Computed values

Calculations on rhombohedral yttrium oxychloride with DFT-r2SCAN yield a volume per atom of 19.9 Å³ per atom. When YOCl (P4/nmm) is measured, the volume is 16.75 Å³/atom (diffraction).

Calculations on the barium strontium niobium oxide BaSrNb2O6 [Fm-3m] with DFT-PBEsol yield a volume per atom of 13.2 Å³ per atom.